Simulation summary

* monoclinic LiCrO2 (space group C2/m, No. 12), neutral antisite chromium on the lithium sublattice, 32-site supercell: GGA-PBE (remark: doubtful: the moment doesn't fit the electron count, so bands are partly filled on this k-mesh) net spin moment of the cell 3.921 μB, largest spin moment on one atom 3.465 μB
* tetragonal TiSiO4 (space group I-4, No. 82), neutral titanium monovacancy, 24-atom simulation cell, with respect to the elemental phases: GGA-PBE formation energy 16.61 eV
* tetragonal SnCuO2 (space group P4mm, No. 99), 2D form, 3-layer stack: PBE+D3(BJ) cleavage energy 0.39 J/m2
* orthorhombic CSi2 (space group Imma, No. 74), (110) face, 7.6 Å thick layer: GGA-PBE (remark: doubtful: it includes the strain energy of another functional's geometry) surface energy 1.21 J/m2
* hexagonal TiMoTe4 (space group P-6m2, No. 187): rev-vdW-DF2 formation energy -0.40 eV/atom
* Nb2Mo2SSe7 (space group P3m1), neutral Mo-on-Se antisite (site 1 of 7), 36-atom cell, from the pure elements: rev-vdW-DF2 formation energy 4.70 eV
* Na2LiSb (space group P63mc): GGA-PBEsol formation energy -0.45 eV/atom
* rhombohedral InGaAl2O6 (space group R3, No. 146): HSE06@PBE computed widest gap near the Fermi level 4.825 eV, computed gap between filled and empty levels 4.825 eV
* MoP (space group P3m1), Nb substituting for Mo, under +1.2% of biaxial strain in the (0001) plane, 1 in 18: GGA-PBEsol density of states within about 0.4 eV of the Fermi level 0.424 states/eV per atom
* Co3NiSi8 (space group Pm-3m), neutral Co vacancy, 24-atom cell: DFT-LDA density of states within about 0.4 eV of the Fermi level 0.272 states/eV per atom
* hexagonal Zn7Ag (space group P-6m2, No. 187): r²SCAN density of states within about 0.4 eV of the Fermi level 0.181 states/eV per atom
* monoclinic Pt3TeSe5 (space group Cm, No. 8), neutral antisite tellurium on the platinum sublattice (next to 5 Se and 1 Te), 27-atom simulation cell, with respect to the elemental phases: PBE+D3(BJ) formation energy 1.55 eV
* NbWO4, film, in (100) orientation,, ~10 Å slab cut parallel to {110} of the tetragonal parent structure, with Se occupying the outermost O sites: GGA-PBEsol mean distance to the nearest neighbour 2.055 Å, height between the outermost atoms 11.61 Å, distance from a replaced site to the nearest atom of the rest of the film 2.610 Å
* Si2CGe (space group P3m1), neutral C vacancy (site 1 of 2), 32-atom cell: GGA-PBE mean outward shift of the defect site's first shell of neighbours -0.281 Å, largest shift of a host atom 1.438 Å
* rhombohedral Y2LuScO6 (space group R3, No. 146): MACE-MPA-0 (machine-learned potential) volume 13.7 Å³/atom
* monoclinic LaYTa2O8 (space group P2, No. 3), neutral oxygen self-interstitial, 24-atom simulation cell, with respect to the elemental phases: MACE-MPA-0 (machine-learned potential) formation energy 1.26 eV
* monoclinic BiSbTe3 (space group C2/m, No. 12), 2D form, 2-layer stack: HSE computed band gap 0.71 eV
* rhombohedral PbHgS2 (space group R3m, No. 160), (11-20) face, 8.2 Å thick layer: r²SCAN surface energy 0.22 J/m2
* monoclinic CdZnTe2 (space group Cm, No. 8), (010) face, 11.1 Å thick layer: GGA-PBE (remark: doubtful: it includes the strain energy of another functional's geometry) surface energy 0.21 J/m2
* tetragonal Ag3CrO4Cl (space group P4/nmm, No. 129): DFT-LDA (remark: doubtful) mean electronic relative permittivity 7.988, long-wavelength refractive index (mean over directions) 2.826
* GaSb: DFT-LDA (remark: doubtful) elastic constant C11 75.64 GPa, elastic constant C12 33.50 GPa; vs expt.: C11 90.89 GPa (zinc blende), C12 40.33 GPa (298 K, ultrasonic wave velocities)
* rhombohedral La4Hf2ZrO12 (space group R-3, No. 148): r²SCAN (remark: doubtful: it includes the strain energy of another functional's geometry) energy of mixing from La4Zr3O12 and La4Hf3O12 in the R-3 structure 2.174 meV/atom
* trigonal AgGaO2 (space group P3m1, No. 156): GGA-PBE (remark: without LO-TO splitting) highest zone-center phonon frequency 701 cm-1; vs expt.: AgGaO2 (3-layer polytype, R-3m): highest zone-centre phonon 674 cm⁻¹ (powder, Raman)
* trigonal CdZn3S2Se2 (space group P3m1, No. 156), neutral zinc monovacancy (next to 4 Se), 32-site supercell: GGA-PBE mean outward shift of the defect site's first shell of neighbours -0.091 Å, largest shift of a host atom 0.187 Å
* NaHS, film, in (100) orientation,, film thickness ~11 Å, plane indexed on the ordered lattice, K replacing the outermost Na atoms: GGA-PBEsol electron affinity 1.11 eV
* tetragonal Nb5CN4 (space group I4/m, No. 87), (001) face, 8.8 Å thick layer: GGA-PBE work function 3.33 eV
* Ag (space group R-3m), (11-20) surface, 7.1 Å film: SCC-DFTB (tight binding) surface energy 1.27 J/m2; vs expt.: Ag (Fm-3m): mean surface energy 1.14 J/m²
* C16 Al2Cu, (101) face, 3.8 Å thick layer: GGA-PBE mean distance to the nearest neighbour 2.488 Å, distance between the film's outermost nuclei 2.311 Å, shortest distance between two atoms 2.467 Å
* orthorhombic In2Ga2P3As (space group Cmm2, No. 35): r²SCAN volume 23.5 Å³/atom
* monoclinic MnFe3Pt5Ni7 (space group P2, No. 3): PET-OMat-S (machine-learned potential) formation energy -0.19 eV/atom
* diamond (C), substitutional phosphorus atom, substitution level 1/54: GGA-PBE substitution energy 6.51 eV
* moncheite (PtTe2), neutral interstitial oxygen atom, supercell size: 27 atoms, chemical potential limit: Pt-rich: MACE-MPA-0 (machine-learned potential) (remark: doubtful: it includes the strain energy of another functional's geometry) formation energy 0.21 eV